Measurements on MnCo2Ge (Fm-3m) find a formation enthalpy of -126.4 kJ/mol (powder, 298 K, high-temperature direct synthesis calorimetry). According to GGA-PBE, Heusler MnCo2Ge has an E_f of -0.26 eV/atom.
At the MS2 level, Sn2CS2 [I4/mmm] (remark: doubtful: it includes the strain energy of another functional's geometry) shows an E_f of 0.51 eV/atom.
According to r²SCAN, Ga1 Mo1 Ta2 [Fm-3m, #225] has an E_f of -0.03 eV/atom.
According to r²SCAN, Pb4Se3Te [P4mm] (remark: doubtful: it includes the strain energy of another functional's geometry) has an E_f of -0.61 eV/atom.
At the r2SCAN+rVV10 level, Cu2 S1 Se1 [P-6m2, #187] shows an E_f of -0.14 eV/atom.
At the GGA-PBE level, Co1 Ni4 Si10 [C2/m, #12] (remark: doubtful: it includes the strain energy of another functional's geometry) shows an E_f of -0.38 eV/atom.
According to GGA-PBEsol, KLiBi2O6 [R3] has an E_f of -1.12 eV/atom.
At the GGA-PBEsol level, VHf7Si8 [Pmmm] shows an E_f of -0.49 eV/atom.
At the GGA-PBE level, Al1 As3 In4 Sb2 [C2, #5] (remark: doubtful: it includes the strain energy of another functional's geometry) shows an E_f of -0.21 eV/atom.
According to PBE+D3(BJ), W2V2S3Se5 [P3m1] has an E_f of -0.74 eV/atom.
According to LDA, Sc2BN3 [C2/m] (remark: doubtful: it includes the strain energy of another functional's geometry) has an E_f of -1.49 eV/atom.
According to GGA-PBEsol, Al1 As1 In3 Sb3 [R3m, #160] has an E_f of -0.02 eV/atom.